Compound	Space group	System	Functional	Cell volume per atom [Å³ per atom]	measured
strontium bismuth tantalum oxide (Sr2BiTaO6)	No. 25	-	r2SCAN+rVV10	16.5	-
SnSe2O6	Pa-3	-	DFT (LDA)	14.5	-
calcium titanium oxide (CaTiO3)	No. 63	-	rigid-ion Morse (force field)	11.3	CaTiO3 (Pnma): volume = 11.18 Å³/atom (diffraction)
LiIn3	Pm-3m	-	DFT (LDA)	21.5	-
GaAlAs2	P3m1	-	DFT (PBEsol)	22.8	-
ordered PtGe0.375Si0.625	No. 6	+1% (001) biaxial strain	SevenNet-l3i5 (machine-learned potential)	16.1	-
Ge2Sb2Se2Te3	No. 8	+1.5% (001) biaxial strain	DFT (LDA)	28.9	-
W-Pt compound WPt	No. 51	-3% (100) biaxial strain	DFT (PBE)	14.9	-
lanthanum lead sulfide (La2PbS4)	No. 122	-1.6% (110) biaxial strain	PET-OMAD-S (machine-learned potential)	23.2	-
ordered Mg0.5Zn0.5O	No. 166	+1.5% (0001) biaxial strain	SevenNet-l3i5 (machine-learned potential)	10.1	-
indium vanadium carbide (InVC2)	No. 156	P3m1 atomic arrangement with 50% mixed pairs	DFT (PBE)	14.2	-
Hf8C3N3	No. 8	Cm atomic arrangement with 67% mixed pairs	DFT (PBEsol)	13.4	-
rutile SnO2	No. 136	+0.8% (001) biaxial strain	PET-MAD-S 1.6 (machine-learned potential)	12.2	unstrained SnO2 (P42/mnm): volume = 11.92 Å³/atom (diffraction)
HAlO2	Pmn21	at 5 GPa	PBE+D3	6.9	HAlO2 (Pmn21) at ambient pressure: volume = 7.05 Å³/atom (diffraction)
Sm3Y3V3Fe20	R3m	-	DFT (PBE)	15.2	-
Ge2SnSe2Te	No. 139	-	DFT (LDA)	24.5	-
ordered In0.5Ga0.5N	No. 156	-	DFT (PBEsol)	13.4	-
corundum-type In2O3	R-3c	-	DFT (PBEsol)	12.8	volume = 12.61 Å³/atom (diffraction)
magnesium zinc oxide (Mg2ZnO3)	No. 12	-2% (010) biaxial strain	DFT (PBE)	9.5	-
vacancy-ordered double perovskite Cs2MoCl6	No. 225	-	DFT (PBE)	33.2	volume = 29.58 Å³/atom (293 K, diffraction)
In5AlP4As2	No. 156	-	DFT (PBEsol)	25.4	-
MnCo7	P4/mmm	-	MEAM (force field)	11.1	-
NaCl-type CsBr	-	-	DFT (PBEsol)	46.7	-
ordered TiS1.25Se0.75	No. 156	P3m1 atomic arrangement with 25% mixed pairs	PBE+D3(BJ)	19.3	-
Ti4CN3	No. 12	-	GFN1-xTB (tight binding)	9.4	-
B6N5P	No. 38	-	GFN1-xTB (tight binding)	9.7	-
BeCdNCl	No. 156	under an applied pressure of 5 GPa	MACE-MPA-0 (machine-learned potential)	15.9	-
Na-Cd compound Na3Cd	No. 225	-	DFT (LDA)	25.1	-
cubic CdF2	-	-	DFT (PBEsol)	13.1	volume = 13.03 Å³/atom (diffraction)
Sn2GeTe3	No. 164	-	DFT (PBE)	31.5	-
ordered In2S1.5Se1.5	No. 155	-	DFT (r2SCAN)	24.0	-
B1 CdTe	-	-0.5% (001) biaxial strain	DFT (PBE)	28.5	unstrained CdTe (F-43m): volume = 34.01 Å³/atom (diffraction)